Computed values

We ran HSE06 hybrid DFT on an isolated sheet of 2H-WSSe (2 layers) and found that its calculated band gap is 1.49 eV. Experimentally, WSSe (P3m1) has an optical gap of 1.9 eV (film, 1 layer, 0 K, photoluminescence).